[r²SCAN] tetragonal ThPt2 (No. 139): net moment = 0.00 μB per atom
[r2SCAN+rVV10] monoclinic CuP4Se3Cl (No. 14): volume = 24.0 Å³ per atom
[HSE (33% exact exchange) defect energies in mass action] ZnTe grown in a hydrogen ambient (10^0 bar, 1000 °C, anion share 0.2) with P at a doping level of 10^19.6 cm⁻³ and given a post-growth anneal at 400 °C: log10 of the holes per cm³ = 19.56, log10 of the compensating charge per cm³ = 18.34, log10 of the solubility per cm³ = 19.72, supersaturation = -0.0572 eV
[r²SCAN] orthorhombic CaRu2B2 (No. 70): net moment = 0.00 μB per atom
[r²SCAN] orthorhombic SrMgPd2Ag (No. 59), (001) surface: work function = 2.13 eV
[r²SCAN] tetragonal LiAgO (No. 139): energy of formation = -1.12 eV per atom
[our DFT code (PBEsol)] Si: silicon with 2 Al and 1 As added, and 1 Si removed, in charge state +2, structure 443689: energy from the start = -1.03 eV
[VASP (PBE, half hole)] Si–Si(NH) dimer bearing NC– (left) and –CH3 (right) groups and subjected to −0.8% strain: Si 2p shift of the right atom = 0.51 eV
[r²SCAN] BaTm2NiO5 (P4/mbm), (111) surface, no spin (remark: may be polar): surface energy = 1.63 J/m²
[r²SCAN] thiospinel CuZr2S4: energy of formation = -1.55 eV per atom
[r²SCAN] monoclinic ScBeAlC2 (No. 11): density = 3.34 g/cm³, cohesive energy = 5.83 eV/atom
[r²SCAN] Pa2NiIn4Bi2 (I4/mmm): net moment = 0.00 μB per atom
[r2SCAN+rVV10] LaB2N3 (P63/mcm), (10-12) surface: surface energy = 1.79 J/m²
[PBE] antiperovskite Sr3SnO (No. 221): density = 4.77 g/cm³, energy above competing phases = -44 meV/atom, cohesive energy = 3.73 eV/atom, states at Fermi level = 0.01 per eV per atom [measured: density = 4.78 g/cm³ (perovskite type)]
[B3LYP-D3(BJ) energies with OrbMol vibrations in transition-state theory] (dimethylamino)(methyl)silane at 300 °C: log10 of the selectivity for oxide = 6.60
[VASP (PBE, rigid bands)] H/Si1Ge1/H (strain +2.1%, 2.5E13 holes/cm²): Stark shift of the gap = -35 meV
[r²SCAN] cubic LaRh3Be (No. 221) (remark: the magnetic order is undecided): net moment = 0.09 μB per atom
[r2SCAN+rVV10] orthorhombic Y3Ni2PdBi3 (No. 25): density = 9.07 g/cm³, energy above competing phases = 63 meV/atom, cohesive energy = 4.68 eV/atom, states at Fermi level = 0.11 per eV per atom
[r²SCAN] orthorhombic Cu3NbTe2S2 (No. 35): density = 5.33 g/cm³, energy above competing phases = 11 meV/atom, cohesive energy = 4.11 eV/atom
[a hybrid's calculation of manganese's light (HSE06 ΔSCF on r2SCAN+U's structure, scaled to measurement)] tetragonal LiCaPO4 (No. 82): energy of Mn²⁺'s emission = 2.21 eV
[r2SCAN+rVV10] tetragonal GeNbS (No. 129), (111) surface: work function = 4.10 eV
[PBEsol] tetragonal VRe2Si2 (No. 139), H_i: binding energy of one added H atom = -0.53 eV, volume that one added H atom takes up = 3.0 Å³, change of the cell's net moment with one H atom added = 0.00 μB
[HSE06, with the vacuum from r2SCAN+rVV10] tetradymite-type Bi2TeSe2, (0001) surface: ionisation energy by HSE06 = 5.61 eV, electron affinity by HSE06 at the most stable face = 4.58 eV
[VASP (PBEsol)] GaAs, doped with 10^20.3 cm⁻³ Be and 10^18.2 cm⁻³ Te, grown at 900 °C with anion share 0.77: log10 of the holes per cm³ = 20.30, log10 of the solubility per cm³ = 20.84, supersaturation = -0.368 eV
[r2SCAN+rVV10] monoclinic MnIBr (No. 10): volume = 30.1 Å³ per atom
[r²SCAN] orthorhombic PrNiH4 (No. 63): volume = 9.1 Å³ per atom
[the study of a defect (r2SCAN, against HSE06's band edges)] cubic Sr2AlSbO6 (No. 225), Vac_O: defect's formation energy in mid-gap, under the growth that favours it = 1.29 eV
[r²SCAN] Ir2AlSi (I4/mmm), (001) surface, another cut: surface energy = 2.24 J/m²
[r²SCAN] TlNbF6 (R-3): density = 5.27 g/cm³, energy above competing phases = -46 meV/atom, cohesive energy = 4.82 eV/atom
[r2SCAN+rVV10] BaCuAs (P63/mmc): net moment = 0.00 μB per atom
[our DFT code (PBE)] Pd(111)-supported Ag3Pd overlayer (applied strain −1%, 170 °C, 2 Pa): lowest exchange energy with the second layer = 0.13 eV, barrier of O + H = 0.73 eV, log10 of the cleaning time in seconds = -1.40
[r2SCAN+rVV10] Zr11Te8 (C2/m), (001) surface: surface energy = 0.47 J/m²